## YSc2InN4 in I-4m2, +2.25% biaxial strain in the (001) plane
SevenNet-l3i5 (machine-learned potential) results
total energy per atom referenced to zero strain: 11.70 meV per atom
average in-plane normal stress (+ tensile, − compressive): 6.233 GPa

## Hg4SSeTe2 in R3m
Stillinger-Weber (force field) results
minimum optical phonon frequency ω_min at the Γ point (imaginary modes negative): 28.40 cm⁻¹

## HgS in P63mc, +2.25% biaxial strain in the (0001) plane
WC results
remark: without LO-TO splitting
ω_max(Γ): 284 cm⁻¹
measured: unstrained HgS (cinnabar, P3121): highest zone-centre phonon 347.6 cm⁻¹ (powder, Raman spectroscopy)

## TiMo2 in Fmmm, +0.5% biaxial strain in the (010) plane
MACE-MPA-0 (machine-learned potential) results
atomic volume: 15.9 Å³ per atom

## H2TaNbS6 in R3
PBE+D3(BJ) results
crystallographic density Dx: 4.841 g/cm^3
average nearest-neighbour interatomic distance: 1.964 Å
a-axis length: 5.771 Å
cell parameter along the c axis: 16.71 Å
average first-shell bond length around the S site: 1.847 Å

## Sr6Li2SbAsO12 in R-3, +1.6% biaxial strain in the (11-20) plane
HSE06@PBE results
computed band gap: 4.74 eV

## Ga4InP2Sb3 in R3m
revPBE+D3(BJ) results
ΔHf: -0.14 eV per atom

## TiAu2 in I4/mmm, +1.6% biaxial strain in the (001) plane
DFT (PBEsol) results
net magnetic moment μ: 0.09 μ_B/atom

## gallium arsenide GaAs in P63mc, on the lattice of InAs
PBEsol+D3(BJ) results
remark: doubtful
C44: 27.62 GPa
ν (Hill average): 0.068
longitudinal sound speed in the polycrystalline material: 3.889 km s⁻¹
isotropic aggregate VS: 2.648 km s⁻¹
Debye temperature derived from elastic moduli: 285.7 K
measured: unstrained GaAs (F-43m): Poisson's ratio 0.24, longitudinal speed of sound 5.24 km/s, transverse speed of sound 3.35 km/s (300 K); unstrained GaAs (cubic, F-43m): Debye temperature 344 K

## Ta3SbO10 in Pm, +2.25% uniaxial strain along [010]
DFT (PBE) results
longest Sb–neighbour distance in the first coordination sphere: 2.161 Å
average Poisson strain: -0.114 %

## Bi2SeTe2, ultrathin sheet
DFT (PBEsol) results
a-axis length: 4.261 Å
average nearest-neighbour interatomic distance: 3.037 Å
separation of the outermost nuclei along the surface normal: 7.204 Å

## Nb2CN in P4/mmm, +3% shear strain between [001] and [110]
r²SCAN+rVV10 results
computed band gap: 0.00 eV

## HfSiO4 in F-43m
DFT (PBEsol) results
remark: doubtful: it includes the strain energy of another functional's geometry
ΔHf: -2.98 eV per atom
measured: HfSiO4 (I41/amd): formation enthalpy -2050 kJ/mol (powder, 298 K, drop solution calorimetry)

## gold lead tin telluride Au2PbSnTe4 in I-4
DFT (PBEsol) results
ΔHf: -0.02 eV per atom

## tantalum tungsten molybdenum carbide Ta2WMo3C6 in Cm
PET-OMat-S (machine-learned potential) results
bulk modulus K: 302 GPa

## Sn2PtSe6 in P-3m1
DFT-LDA results
remark: doubtful: it includes the strain energy of another functional's geometry
ΔHf: -0.36 eV per atom

## intermetallic PdNi2 in C2/c, +0.8% biaxial strain in the (010) plane
DFT (PBEsol) results
a-axis length: 4.488 Å
b lattice parameter: 7.620 Å
cell parameter along the c axis: 4.494 Å
crystallographic density Dx: 10.29 g/cm^3
average nearest-neighbour interatomic distance: 2.491 Å
d_min(Ni–first shell): 2.478 Å

## demicheleite-(Cl) (BiSCl) in Pnma, -3% uniaxial strain along [010]
PBE+D3(BJ) results
computed minimum direct band gap: 1.996 eV
measured: unstrained BiSCl (SbSI type, Pnma): band gap 1.89 eV

## tetragonal GeO2
DFT (PBE) results
average electronic part of the relative permittivity: 4.449
long-wavelength refractive index n∞ averaged over polarisation directions: 2.109
measured: electronic permittivity 4.1 (in the basal plane), refractive index 2.05 (tetragonal, rutile)

## Al3As2PO12 in C2, +0.8% uniaxial strain along [001]
DFT (PBE) results
average electron effective mass: 0.65 m₀

## lanthanum iron silicide LaFe3Si2 in P6/mmm, no spin
DFT (PBE) results
remark: doubtful
cell parameter along the c axis: 3.550 Å

## L12 AlFe3 in Pm-3m
DFT (PBE) results
atomic volume: 12.3 Å³ per atom

## aluminum arsenide AlAs
DFT (PBEsol) results
computed band gap: 1.34 eV
measured: band gap 2.13 eV (zincblende, 300 K, indirect)

## VFe in Pm-3m, on the lattice of VRu
DFT-LDA results
density of states within about 0.2 eV of the Fermi energy: 1.348 states/eV per atom
average band velocity magnitude at EF: 2.745 10⁵ m/s
electron spin polarization in an energy window around EF: 58.50 %
shear modulus (VRH average): 45.67 GPa
polycrystalline Young's modulus (Hill): 120.8 GPa
C11: 172.4 GPa
measured: unstrained VFe (Pm-3m): shear modulus 65.6 GPa (ultrasonic pulse-echo)